C4H2Cl2N2 (P21/c): theory against experiment

### Volume
| source | value | notes |
|---|---|---|
| r2SCAN+rVV10 | 13.54 Å³/atom | calculated |
| lab | 14.54 Å³/atom | 294 K, diffraction |